Simulation summary

Crystal, Symmetry, System, Functional, Remark, Result, observed
cubic Cs2AgMnF6, No. 225, -, RPBE, -, mean density of states in a window of roughly ±0.2 eV centred on E_F 0.248 states/eV per atom; spin polarization near the Fermi level 100 %; largest atomic spin magnetic moment 3.686 Bohr magnetons, -
B2 YRh, No. 221, -, PET-OMat-S (machine-learned potential), -, polycrystalline shear modulus in the Voigt-Reuss-Hill approximation 43.59 GPa; Young's modulus (Voigt–Reuss–Hill average) 115.1 GPa; elastic stiffness c11 189.6 GPa; elastic stiffness c12 65.04 GPa; elastic stiffness c44 34.22 GPa; Poisson's ratio (Hill) 0.320, -
HfZrTa2Si4, Pmmm, -, PBEsol, -, mean density of states in a window of roughly ±0.2 eV centred on E_F 0.453 states/eV per atom, -
TaNb7P8, Fmm2, -, PBE, -, mean density of states in a window of roughly ±0.4 eV centred on E_F 0.282 states/eV per atom, -
Sn3GeSe8, P2/m, -, MACE-MPA-0+D3(BJ) (machine-learned potential), -, min. optical phonon freq. at Γ (imag. as negative) 20.43 1/cm, -
monoclinic Ge2SnN4, No. 9, -, PET-OMat-S (machine-learned potential), -, enthalpy of formation 0.1 eV atom⁻¹, -
tetragonal Ta2S5, No. 139, -, optB88-vdW, -, mean density of states in a window of roughly ±0.2 eV centred on E_F 0.445 states/eV per atom, -
tetragonal ordered InP0.6As0.4, No. 119, -, GFN1-xTB (tight binding), -, average volume per atom 27 Å^3/atom, -
monoclinic NiPt3GeSi3, No. 6, ε_biax = -3.6% in the (010) plane, PBEsol+SOC, -, mean density of states in a window of roughly ±0.2 eV centred on E_F 0.295 states/eV per atom, -
trigonal TaPtS2Se2, No. 164, in the VPtS2Se2 lattice, PBE+D3(BJ), -, calculated energy gap 0.0 eV, -
SnSi4C5, R3m, -, PET-OMAD-S (machine-learned potential), -, elastic stiffness c44 118.9 GPa, -
ZrHfO4, P21/m, at 6 GPa, HSE06@PBE, -, calculated energy gap 6.3 eV, -
hexagonal ordered Si0.5Ge0.5, No. 194, -, PBEsol, -, average volume per atom 18 Å^3/atom, -
monoclinic ZrGeSi2O8, No. 10, "+2% biaxial strain parallel to (100), zero out-of-plane strain", PBE, -, conduction-band effective mass 0.55 mₑ, -
ZrSSe, -, sheet, PBEsol, doubtful, IP 5.7 eV, -
hexagonal Gd2O3, No. 164, -2% uniaxial strain parallel to [11-20], PBEsol, -, average volume per atom 14 Å^3/atom, unstrained Gd2O3 (Ia-3): volume = 15.70 Å³/atom (diffraction)
trigonal AuAgBrI, No. 156, -, PBE+D3(BJ), -, calculated energy gap 0.3 eV, -
orthorhombic ordered Ge0.125Si0.875, No. 38, ε_biax = -1% in the (100) plane, GFN1-xTB (tight binding), -, calculated energy gap 0.2 eV, -
ZrS2, I41/amd, -, PBE+D3(BJ), -, average volume per atom 23 Å^3/atom, -
tetragonal Ru2Cu, No. 140, -, LDA, -, mean density of states in a window of roughly ±0.2 eV centred on E_F 1.142 states/eV per atom, -
TaSbO5, P1, P1 order with 33% unlike pairs, PBE, doubtful: it includes the strain energy of another functional's geometry, energy relative to the Pm ordering -15.69 meV/atom, -
SnBe4SSe4, Imm2, -, r2SCANh, -, calculated energy gap 0.7 eV, -
NaCl, -, -, PBE, -, average volume per atom 23 Å^3/atom, volume = 22.43 Å³/atom (diffraction)
monoclinic GeSn2N4, No. 11, -, PBE, doubtful, harmonic mean of the directional hole effective masses 5.073 mₑ, -
monoclinic Ti5CN4, No. 12, -, LDA, -, mean density of states in a window of roughly ±0.2 eV centred on E_F 0.342 states/eV per atom, -
monoclinic LiAgP2Se6, No. 5, -, PBE, -, harmonic mean of the directional hole effective masses 0.438 mₑ, -
ZrSiO4, I41/amd, +1.5% biaxial strain in the (100) plane, HSE06@PBE, -, calculated energy gap 6.7 eV, "unstrained ZrSiO4 (body-centred tetragonal, I41/amd): band gap = 6.5 eV (approximate experimental value)"
galena (PbS), No. 225, +1.6% uniaxial strain parallel to [001], GLLB-SC, -, harmonic mean of the directional hole effective masses 0.178 mₑ, "unstrained PbS (halite, Fm-3m): hole mass = 0.1 m_e (density-of-states)"
Ca2H3PO6, P-62m, -, HSE06@PBE, -, calculated minimum direct energy gap 3.425 eV, -
O3-type NaCrS2, -, ε_biax = -1% in the (0001) plane, PBE, -, calculated energy gap 0.9 eV, -
orthorhombic Pb2SbPO6, No. 25, -, PBEsol, -, enthalpy of formation -1.4 eV atom⁻¹, -
WMo2ReTe8, Pmm2, -, r2SCAN, doubtful: it includes the strain energy of another functional's geometry, enthalpy of formation -0.2 eV atom⁻¹, -